How well do first-principles methods describe Ba2Ho(BO3)2Cl (P21/m)?

Volume
- calculated, r2SCAN+rVV10: 15.66 Å³/atom
- calculated, r2SCAN meta-GGA: 15.88 Å³/atom
- expt.: 15.98 Å³/atom (diffraction)